First-principles data

## AgPdSrBa(110) surface [F$\bar{4}$3m], 10.8-Å-thick slab
DFT-LDA results
work function Φ: 2.45 eV

## CuNiZr$_2$(001) surface [P2$_1$/m], 11.9-Å-thick slab
r2SCAN meta-GGA results
work function Φ: 2.99 eV

## CuNiCoTi(110) surface [P4mm], 4.2-Å-thick slab
DFT-LDA results
work function Φ: 4.68 eV

## C40 TaSi$_2$(11$\bar{2}$0) surface [P6$_4$22], 7.9-Å-thick slab
HSE06 hybrid DFT results
work function Φ: 4.30 eV
measured: TaSi2 (P6422): work function 4.75 eV

## CuHfSc$_2$, slab model of the (110) surface, thickness: approx. 9 Å, indexing: ordered cell, substitution: Ag for outermost Cu
HSE06 hybrid DFT results
work function Φ: 3.35 eV

## V$_4$N$_3$, slab model of the (100) surface, t ≈ 8 Å, outermost V atoms replaced with Nb
BEEF-vdW results
work function Φ: 4.09 eV

## CaY3Bi4 [P2/c], (010) surface, 8.8 Å film
HSE06 hybrid DFT results
work function Φ: 4.33 eV

## Fe3Al2B2 [Cmmm], (100) surface, 7.2 Å film
r2SCAN meta-GGA results
remark: doubtful
work function Φ: 4.26 eV

## BiNiSe(001) surface [P2$_1$3], 12.3-Å-thick slab
optB86b-vdW results
work function Φ: 4.53 eV

## AlGa$_2$Ta, slab model of the (100) surface, film thickness ca. 11 Å, Miller indices {110} in the underlying tetragonal lattice, Cd substitution at the outermost Al positions
r2SCAN meta-GGA results
work function Φ: 3.95 eV

## ScY$_2$Te$_2$(100) surface [P4/mbm], 12.0-Å-thick slab
HSE06 hybrid DFT results
work function Φ: 3.50 eV

## AlPt$_2$MgCa(100) surface [I$\bar{4}$m2], 12.3-Å-thick slab
r2SCAN meta-GGA results
work function Φ: 3.64 eV

## NiHf$_2$C(001) surface [Cmcm], 10.1-Å-thick slab
HSE06 hybrid DFT results
work function Φ: 3.67 eV

## Cu$_4$Pd$_7$Ti(10$\bar{1}$0) surface [P$\bar{3}$m1], 7.4-Å-thick slab
DFT-LDA results
work function Φ: 5.25 eV

## Sc3AuAl2, (110) film, about 10 Å thick, with Zn for the outermost Al
HSE06 hybrid DFT results
remark: doubtful: this k-mesh is coarse for a metal
work function Φ: 3.73 eV

## TaCs₂F₂Br₄(110) [C2/m], 18.3 Å thick layer
HSE06 hybrid DFT results
work function Φ: 3.62 eV

## Cu$_8$AgPt$_3$(001) surface [C2/m], 12.8-Å-thick slab
r2SCAN meta-GGA results
remark: doubtful: the cells may differ in a second way, such as a distortion that only some of them made, so their differences needn't come from the stated change
work function Φ: 4.83 eV

## CuTeSe [P213], (110) surface, 8.9 Å film
rev-vdW-DF2 results
work function Φ: 5.17 eV

## IrTa$_4$(100) surface [I4/m], 3.6-Å-thick slab
r2SCAN meta-GGA results
work function Φ: 3.89 eV

## VZr$_2$CN$_2$(010) surface [Imm2], 6.7-Å-thick slab
AM05 results
work function Φ: 2.77 eV

## SnGaMn, slab model of the (001) surface, ca. 12 Å thick
DFT-LDA results
work function Φ: 4.77 eV

## V$_2$Ti$_2$C$_3$(010) surface [C2/m], 4.5-Å-thick slab
HISS results
work function Φ: 3.41 eV

## RuLa$_2$Si(11$\bar{2}$0) surface [R3m], 4.2-Å-thick slab
DFT (PBEsol) results
work function Φ: 3.35 eV

## GaZnSc$_2$(110) surface [Fm$\bar{3}$m], 9.3-Å-thick slab
r2SCAN meta-GGA results
work function Φ: 3.90 eV